DFT (r2SCAN) gives F₇TlW (space group P3, no. 143) a magnetic moment per atom of 0.00 Bohr magnetons per atom.

r²SCAN+U predicts that Ba₂MoO₆Sm (space group C2/m, no. 12) has an atomic volume of 15.4 Å^3/atom. In experiments on Ba2MoO6Sm (I4/mmm), the volume is 15.25 Å³/atom (diffraction).

DFT (r2SCAN) gives PdPt₂Si (space group Imma, no. 74) an atomic volume of 14.8 Å^3/atom.

DFT (r2SCAN) gives delafossite AgO₂Rh (space group R-3m, no. 166) a magnetic moment per atom of 0.00 Bohr magnetons per atom.

DFT (PBE) gives BS₃Y (space group Pna2₁, no. 33) an atomic volume of 19.4 Å^3/atom.

PBE linear response gives FeGa₆Y₂ (space group Fm-3m, no. 225) (transition: Curie) a Curie-Weiss temperature from linear response of 232 K and a magnon bandwidth from linear-response theory of 144 meV.

DFT (r2SCAN) predicts that K₂O₃Pb (space group Cmc2₁, no. 36) has a mass per unit volume of 4.98 g cm⁻³, a decomposition energy (negative if stable) of 29 meV atom⁻¹ and a cohesive energy of 3.55 eV per atom.

DFT (r2SCAN) gives ZrNbBe4 (space group F-43m) a modulus of elasticity in shear of 101 GPa and an elastic modulus of 241 GPa.